When ZnGeN2 (R-3m) is calculated with RPBE (remark: doubtful), the total (electronic + ionic) dielectric constant is 84.3.
When NaScS2 (R-3m) is calculated with HSE06, the computed energy gap is 2.70 eV.
When orthorhombic AgCuAl2 (Pmm2) is calculated with MACE-MPA-0 (machine-learned potential), the formation energy from the elements is -0.06 eV per atom.
When tetragonal SiS2 ((001) plane strained biaxially by -4.5%) is calculated with PBEsol, the cell parameter a is 5.252 Å, the c-axis lattice parameter is 9.050 Å, the calculated density is 2.454 g cm⁻³, the mean nearest-neighbour distance is 2.139 Å, the minimum first-shell distance around Si is 2.139 Å and the longest center-to-vertex distance in the Si coordination polyhedron is 2.139 Å. In experiments on unstrained SiS2 (I-42d), a = 5.42, c = 8.718 Å (diffraction). In experiments on unstrained SiS2 (Ibam), the density is 2020 kg/m³, or 2.02 g/cm³ (298 K).
When rhombohedral AlCu (R-3m) is calculated with PET-OMAD-S (machine-learned potential), the mean atomic volume is 13.3 Å^3/atom. When AlCu (C2/m) is measured, the volume is 14.03 Å³/atom (diffraction).
When tetragonal TaCo2Ag (P4/mmm) is calculated with PBE, the formation energy from the elements is 0.14 eV per atom.
When nitratine (NaNO3) (R-3c) (P = 7.5 GPa) is calculated with SCAN (remark: doubtful), the CBM effective mass is 2.88 m₀.
When Ti2MoCN2 (P3m1) is calculated with PBEsol, the calculated density is 6.659 g cm⁻³, the mean nearest-neighbour distance is 2.101 Å, the cell parameter a is 2.996 Å, the c-axis lattice parameter is 7.435 Å and the average distance from the Mo site to its 6 nearest neighbors is 2.167 Å.
When trigonal NiGa2 (P-3m1) (cell parameters taken from NiAl2) is calculated with PBEsol, the density of states N(E) averaged over approximately EF ± 0.2 eV is 0.406 states/eV per atom.
We ran PBE on TiWSi (P3m1) and found that its computed energy gap is 0.00 eV.
When zinc-blende InSb (F-43m) is calculated with PBEsol, the incompressibility is 43 GPa. When it is measured, the bulk modulus is 46.5 GPa (300 K, from single-crystal elastic constants).
We ran PBEsol on CaCP2 (R-3m) and found that its elastic constant C44 is -1.91 GPa.
We ran PBE+D3(BJ) on 2H-SnS2 (P = 6 GPa) and found that its incompressibility is 77 GPa. When SnS2 (berndtite, P-3m1) is measured, the bulk modulus is 29 GPa (single crystal, linear P-V fit to 5 GPa, static compression).
We ran PBEsol on body-centered cubic Na (sheared by +6.75% between the [110] and [001] axes) and found that its electron-phonon mass enhancement parameter λ is 0.191 and its electron mean free path λ (300 K) is 37.47 nm. In experiments on unstrained Na (Im-3m), the electron–phonon coupling constant is 0.16 (empirical, from tunnelling, Tc and specific heat).
We ran PET-MAD-S 1.6 (machine-learned potential) on B2 ScAg (Pm-3m) and found that its longitudinal sound speed in the polycrystalline material is 4.454 km/s, its speed of sound (shear waves, polycrystal) is 2.380 km/s and its elastic Debye temperature θD is 291.4 K.
When rock-salt NaI is calculated with GW (G0W0@PBE), the computed energy gap is 5.64 eV. Experimentally, NaI (Fm-3m) has a band gap of 5.9 eV (rock salt, mostly low-temperature values).